First-principles data

Zn2SSe [P-4m2]
functional: DFT (PBE)
formation energy: -0.76 eV/atom

Sn3GeSi2N8 [Pm], -2.4% (001) biaxial strain
functional: MACE-MPA-0 (machine-learned potential)
elastic strain energy: 9.732 meV/atom
mean in-plane stress σ∥ (positive = tensile): -4.872 GPa

SiMoN2F4 [Amm2]
functional: rev-vdW-DF2
unit cell dimension a: 5.652 Å
b-axis length: 8.348 Å
c: 5.145 Å
D_calc: 3.120 g/cm³
average nearest-neighbor distance: 1.711 Å

CrMn2AsO7 [Cm]
functional: PBE+U
unit cell dimension a: 6.439 Å
b-axis length: 8.842 Å
c: 4.991 Å
lattice angle β of the conventional cell: 101.0 °

TiSi [Cmmm], +1.2% (100) biaxial strain
functional: WC
electronic density of states near the Fermi level (within about 0.2 eV): 0.571 states/eV per atom

Ru2Co2Zn2SiGe [P-4m2]
functional: DFT (PBEsol)
remark: doubtful
electronic density of states near the Fermi level (within about 0.2 eV): 0.391 states/eV per atom

BaCdBiF [P4/nmm]
functional: GW (G0W0@PBE)
computed direct band gap: 0.666 eV

MgZn5O6 [P3m1]
functional: rigid-ion Morse (force field)
volume: 11.7 A^3/atom

BiSbSe3 [R3m], under 8 GPa pressure
functional: vdW-DF-cx
electronic density of states near the Fermi level (within about 0.2 eV): 0.235 states/eV per atom

WMoO6 [Cmm2], +2% uniaxial strain along [100], other dimensions held
functional: DFT (PBE)
remark: doubtful
conduction-band effective mass: 0.48 mₑ

Ni2Mn5VO12 [C2/m]
functional: DFT (r2SCAN)
highest spin magnetic moment among all atomic sites: 3.930 μ_B

monoclinic K2SnBr6
functional: DFT (PBE)
shortest distance between tin and a neighbouring atom: 2.648 Å

TiO2 [Pnma], sheared by +2.25% between the [100] and [010] axes
functional: DFT (r2SCAN)
wavenumber of the lowest-lying optical phonon at the Brillouin zone centre (negative if imaginary): 30.19 cm^-1
average high-frequency dielectric constant: 3.998
orientationally averaged refractive index in the long-wavelength limit: 2.000
experimental value: unstrained TiO2 (anatase, I41/amd): refractive index = 2.554 (at 589 nm); unstrained TiO2 (rutile, P42/mnm): electronic permittivity = 7.33 (low temperature)

Ag2NiCr3O8 [R-3m]
functional: PBE+U
highest spin magnetic moment among all atomic sites: 2.830 μ_B

AlPN2 [P-6m2]
functional: DFT (LDA)
volume: 11.9 A^3/atom

MoRu [R-3m]
functional: vdW-DF-cx
volume: 14.5 A^3/atom

Sn5SiGe6 [P31m]
functional: DFT (r2SCAN)
unit cell dimension a: 7.352 Å
c: 7.003 Å
D_calc: 5.356 g/cm³
average nearest-neighbor distance: 2.544 Å
shortest Ge–neighbor distance in the first coordination shell: 2.422 Å
longest center-to-vertex distance in the Ge coordination polyhedron: 2.678 Å

KMgP [P4/nmm]
functional: DFT (PBEsol)
wavenumber of the lowest-lying optical phonon at the Brillouin zone centre (negative if imaginary): 107.2 cm^-1

hexagonal Fe3Sn, antiferromagnetic order between adjacent (0001) planes
functional: DFT (PBE)
electronic density of states near the Fermi level (within about 0.2 eV): 0.938 states/eV per atom
highest spin magnetic moment among all atomic sites: 2.156 μ_B
energy difference E − E(FM start): 174.1 meV per Fe atom
experimental value: Fe3Sn (P63/mmc): ordered moment = 2.2 μB (for Fe, saturation magnetisation)

ScAlO3 [R3m], -2% uniaxial strain along [11-20]
functional: DFT (PBEsol)
mean ε_trans: 0.647 %

ReW2O9 [P-3m1], ε_[11-20] = -3%, uniaxial
functional: DFT (LDA)
electronic density of states near the Fermi level (within about 0.4 eV): 0.136 states/eV per atom
elastic strain energy: 8.787 meV/atom
σ (uniaxial, tension positive): -6.713 GPa

InB3N4 [P-43m]
functional: rSCAN
conduction-band effective mass: 0.82 mₑ

Nb2V3Mo3 [Pmm2]
functional: DFT (r2SCAN)
electronic density of states near the Fermi level (within about 0.2 eV): 0.997 states/eV per atom

Ag5CuSn2 [Pmm2]
functional: PET-OMat-S (machine-learned potential)
bulk modulus K: 74 GPa